Calculations on NbTi3O8 in Pmm2, #25 ((100)-plane biaxial strain: +1.5%) with DFT-PBEsol yield an atomic volume of 17.6 Å^3/atom. When MgPb2TeO6 (Fm-3m) is measured, the volume is 12.79 Å³/atom (diffraction). Calculations on MgPb2TeO6 in Fm-3m with LAK yield an atomic volume of 13.0 Å^3/atom. With DFT-PBEsol, we obtain for Ba2TiSnO6 in P4/mmm, #123 ((001)-plane biaxial strain: +2.4%) an atomic volume of 13.8 Å^3/atom. With MACE-MPA-0+D3(BJ) (machine-learned potential), we obtain for WMoS4 in P-6m2, #187 an atomic volume of 17.9 Å^3/atom.